compound & symmetry & system & observed & method & remark & work function [eV] \\
\hline
K1 Mn1 P1(100) slab & P4/nmm, No. 129 & film 7.6 angstroms in thickness & - & PBE & not the ground state & 3.06 \\
Ge1 Pd1 Pt1 Si1(100) slab & Pmn2_1, No. 31 & film 3.6 angstroms in thickness & - & rev-vdW-DF2 & - & 4.96 \\
Cr1 Na1 Se2(11-20) slab & R-3m, No. 166 & film 5.5 angstroms in thickness & - & r2SCAN & - & 4.37 \\
C2 Ta1 Zr1(11-20) slab & R-3m, No. 166 & film 6.4 angstroms in thickness & - & PBEsol & - & 3.74 \\
C3 Ta1 Zr2(10-10) slab & P-3m1, No. 164 & film 8.4 angstroms in thickness & - & PBEsol & - & 3.61 \\
Br6 Fe1 Ni2 & C2/m, No. 12 & free-standing 2D crystal, 1-layer-thick film & - & PBEsol & - & 5.25 \\
Co2 Ni1 Si2 V1(010) slab & P2_1/m, No. 11 & film 7.1 angstroms in thickness & - & PBE & - & 4.54 \\
Pt1 Si1 Sr1(001) slab & P2_13, No. 198 & film 13.1 angstroms in thickness & - & PBEsol & - & 3.39 \\
ordered Hf0.5Ti0.5Si(010) slab & P2_1/m, No. 11 & film 7.4 angstroms in thickness & - & revPBE & - & 3.62 \\
TiAl2 & - & (010) film, about 12 Å thick, with Ir for the outermost Al & - & r2SCAN & - & 4.17 \\
δ′-niobium(III) nitride(10-10) slab & P6_3/mmc, No. 194 & film 7.7 angstroms in thickness & NbN (phase not stated): work function 3.92 eV & PBEsol & - & 3.67 \\
Nb2 Ta1(001) slab & Fmmm, No. 69 & film 7.0 angstroms in thickness & - & PBE & - & 4.60 \\
ordered W0.5Mo0.5O3 & Amm2, No. 38 & free-standing 2D crystal, layer count 2 & - & LDA & doubtful & 8.90 \\
rhombohedral graphite (carbon) & R-3m, No. 166 & free-standing 2D crystal, layer count 4 & C (P63/mmc): work function 4.8 eV (film, 7 layers, Kelvin probe force microscopy in ultra-high vacuum) & HSE03 & doubtful & 4.33 \\
diberyllium boride & - & (111) surface slab, thickness t ≈ 11 Å & - & r2SCAN & - & 4.50 \\
NbBi & I41md & (110) surface, 5.5 Å film & - & WC & - & 4.38 \\
Ge1 Sb2 Se2 Te2(10-11) slab & R-3m, No. 166 & film 7.1 angstroms in thickness & - & r²SCAN+rVV10 & - & 4.64 \\
O4 Ru1 W1(100) slab & Cmmm, No. 65 & film 10.2 angstroms in thickness & - & PBE & - & 5.60 \\
Hf1 Pd1 Si1(010) slab & Pnma, No. 62 & film 5.8 angstroms in thickness & - & PBEsol & - & 4.43 \\
C1 Ge2 Si2 Sn1(010) slab & Imm2, No. 44 & film 3.8 angstroms in thickness & - & PBEsol & - & 4.57 \\
Ba2 Bi3(010) slab & Immm, No. 71 & film 7.8 angstroms in thickness & - & PBEsol & - & 3.89 \\
TeSe & C2 & (100) surface, 5.6 Å film & - & PBEsol & - & 5.45 \\
Nb1 Si2 Ti1(100) slab & Immm, No. 71 & film 7.2 angstroms in thickness & - & PBEsol & - & 4.04 \\
titanium(0001) slab & P6/mmm, No. 191 & film 12.1 angstroms in thickness & Ti (P63/mmc): work function 4.45 eV ((0001) face) & PBE & - & 3.34 \\